First-principles data

Within r2SCAN+U, NiTaO$_{4}$ (I4$_{1}$md) is found to have a theoretical E$_{g}$ (direct) of 0.94 eV and a theoretical SOC-corrected band gap of 0.84 eV.
Within r2SCAN, Ca$_{5}$In$_{2}$N$_{4}$ (Cmce) is found to have a G of 48.2 GPa, a modulus of elasticity in tension of 118 GPa, a negative ratio of transverse to axial strain of 0.23, a crystal density of 3.88 g/cm3, a K of 71.6 GPa and a universal anisotropy index A^U of 0.10.
In the lab, C4H2Ag2O4 (P21/c) shows a volume of 11.26 Å³/atom (293 K, diffraction). Within r2SCAN+rVV10, C$_{4}$H$_{2}$Ag$_{2}$O$_{4}$ (P2$_{1}$/c) is found to have a volume of 11 Å³ per atom.
Within r2SCAN, SrFe$_{3}$Si$_{2}$ (P6$_{3}$/mmc) is found to have a Sr-4d N(E$_{F}$) per eV per Sr atom of 0.34, a Fe-3d N(E$_{F}$) per eV per Fe atom of 0.58 and a Si-3p N(E$_{F}$) per eV per Si atom of 0.22.
Yb2(C3H2O6)3·6H2O (R32) was studied in r2SCAN+rVV10, where its linear pressure coefficient of E$_{g}$ equals 75.2 meV/GPa, its theoretical V(dE_g/dV) equals -3.14 eV, its theoretical change in the smallest direct energy gap per unit volumetric strain equals -3.13 eV and its K equals 41.8 GPa.
TiRb<sub>2</sub>I<sub>2</sub>Cl<sub>4</sub> (I4/mmm) was studied in r2SCAN+rVV10 shifted to the HSE06 gap, where its n(E ⊥ c) at 589 nm equals 2.18 and its n (E ∥ c, λ = 589 nm) equals 2.41.
Within r2SCAN+rVV10, the 237Np Mössbauer spectrum of Rb2AcNpSe4 (P2/m) is found to have a Np Mössbauer shift δ (w.r.t. NpAl$_{2}$) of 25 mm/s.
Within r2SCAN+rVV10, RbTlAu$_{2}$S$_{2}$ (Amm2) is found to have a volume of 28 Å³ per atom.
CaMnAl$_{11}$ (C2/m) was studied in r2SCAN, where its bulk elastic modulus equals 76 GPa.
Within r2SCAN, PuS$_{2}$ (P4/nmm) is found to have an optical dielectric constant (real part, 633 nm) of -1.5 and an optical dielectric constant (imaginary part, 633 nm) of 5.9.
Within r2SCAN, V2Pt (Fmmm) is found to have a mean imaginary dielectric constant ε₂ due to interband transitions at wavelengths of 800 to 2500 nm of 38.
Y3InO (P1) was studied in r2SCAN+rVV10, where its number of interstitial electrons per formula unit equals 0.16.
Within r2SCAN, Zr3Fe3CuGe2 (P-62m) is found to have a R(450 nm) of 53 %, a R(550 nm) of 50 %, a R(633 nm) of 49 % and a R(650 nm) of 49 %.
Within r2SCAN+rVV10, Au$_{2}$BiSb$_{3}$ (R$\bar{3}$) is found to have a maximum ρλ over the transport axes of 18.9 ×10⁻¹⁶ Ω m².
RuZn$_{8}$ (I4/mmm) was studied in r2SCAN, where its N(E$_{F}$) equals 0.31 per eV per atom.
Within r2SCAN, Ca$_{2}$PtGa$_{3}$ (P6$_{3}$/mmc) is found to have a 5d-projected electron count per Pt site in the occupied bands of 9.0, an occupied Pt 5d band centre relative to E$_{F}$ of -3.71 eV, a 4s-projected electron count per Ga site in the occupied bands of 1.2, an occupied Ga 4s band centre relative to E$_{F}$ of -6.60 eV, a 4p-projected electron count per Ga site in the occupied bands of 2.6 and an occupied Ga 4p band centre relative to E$_{F}$ of -3.06 eV.
Within r2SCAN, RhHf$_{3}$S$_{6}$ (R$\bar{3}$) is found to have a principal EFG component V$_{zz}$ at the Rh site of 1.88 ×10²¹ V/m², a Rh-site field-gradient asymmetry parameter of 0.00, a principal EFG component V$_{zz}$ at the S site of 4.99 ×10²¹ V/m², a S-site field-gradient asymmetry parameter of 0.36, a size of the S NMR quadrupolar coupling C$_{Q}$ of 8.37 MHz and a position of the highest-frequency peak in the sulfur NQR spectrum of 4.27 MHz.
Rh$_{2}$CuAl$_{3}$ (Cmmm) was studied in r2SCAN, where its N(E$_{F}$) equals 0.39 per eV per atom.
Within r2SCAN+rVV10, Fe(C$_{4}$H$_{4}$N$_{8}$)(SCN)$_{2}$·2H$_{2}$O (P$\bar{1}$) is found to have a bulk/shear modulus ratio of 1.75, a compressional wave velocity of 5.01 km s⁻¹, a sound velocity v$_{T}$ (shear mode) of 2.86 km s⁻¹, a Debye-averaged speed of sound of 3.17 km s⁻¹, a Debye characteristic temperature of 426 K and a lower limit of lattice thermal conductivity of 1.2 W m-1 K-1.
Sr4BiP2 (I-42d) was studied in r2SCAN+rVV10, where its optical dielectric constant (real part, 633 nm) equals 6.0 and its optical dielectric constant (imaginary part, 633 nm) equals 0.24.
Within r2SCAN+U, FeTiWO6 (P42nm) is found to have a magnetization M of 0.0 μ_B/atom.
SrLaCu$_{2}$Sb$_{2}$ (P$\bar{3}$m1) was studied in r2SCAN+rVV10, where its average Bader volume per Sr atom equals 20.1 Å³, its average Bader volume per La atom equals 23.1 Å³, its average Bader volume per Cu atom equals 19.1 Å³ and its average Bader volume per Sb atom equals 34.6 Å³.
Sc$_{2}$Pt$_{3}$In (P$\bar{3}$m1) was studied in r2SCAN, where its Drude plasma energy ħΩ_p equals 4.70 eV, its Fermi-surface rms average of v$_{F}$ equals 5.65 ×10⁵ m/s, its λ × ρ$_{0}$ equals 13.2 ×10⁻¹⁶ Ω m², its lowest plasma frequency ω$_{p}$ equals 4.66 eV, its maximum plasma frequency equals 4.72 eV and its best-axis ρλ equals 13.0 ×10⁻¹⁶ Ω m².
C$_{6}$H$_{5}$NS$_{4}$ (P2$_{1}$/c) was studied in r2SCAN+rVV10, where its CBM effective mass equals 7.00 m_0.
Within r2SCAN+U, Li7NpO6 (R3) is found to have a formation energy per atom of -2.4 eV atom⁻¹.
Within r2SCAN, Ca$_{3}$PdIn$_{3}$Sn$_{2}$ (P$\bar{6}$2m) is found to have a principal EFG component V$_{zz}$ at the Sn site of -22.2 ×10²¹ V/m² and a Sn-site field-gradient asymmetry parameter of 0.00.
Within r2SCAN, Sr$_{2}$PdZn$_{3}$Ge$_{4}$ (P$\bar{4}$m2) is found to have a G of 31.2 GPa, a modulus of elasticity in tension of 81.3 GPa, a negative ratio of transverse to axial strain of 0.31, a crystal density of 6.34 g/cm3, a K of 69.5 GPa and a universal anisotropy index A^U of 0.12.
Within r2SCAN+rVV10, UAg<sub>5</sub>Cl<sub>12</sub> (P-1) is found to have a 4d-projected electron count per Ag site in the occupied bands of 9.7, an occupied Ag 4d band centre relative to E$_{F}$ of -2.79 eV, a 6d-projected electron count per U site in the occupied bands of 2.4, a 5f-projected electron count per U site in the occupied bands of 2.7, an occupied U 5f band centre relative to E$_{F}$ of -1.73 eV and a 3p-projected electron count per Cl site in the occupied bands of 5.4.
beta-NiUO$_{4}$ was studied in HSE06, where its theoretical E$_{g}$ (direct) equals 3.27 eV and its theoretical SOC-corrected band gap equals 3.00 eV.
MgHfAgAu (F$\bar{4}$3m) was studied in r2SCAN, where its N(E$_{F}$) equals 0.43 per eV per atom.
Rb$_{2}$MoBr$_{2}$F$_{4}$ (I4/mmm) was studied in r2SCAN with spin–orbit coupling, where its spin part of the magnetisation equals 0.10 T.
Within r2SCAN, CsCl-type LuMg is found to have a G of 29.8 GPa, a modulus of elasticity in tension of 74.0 GPa, a negative ratio of transverse to axial strain of 0.24, a crystal density of 6.44 g/cm3, a K of 47.7 GPa and a universal anisotropy index A^U of 3.2.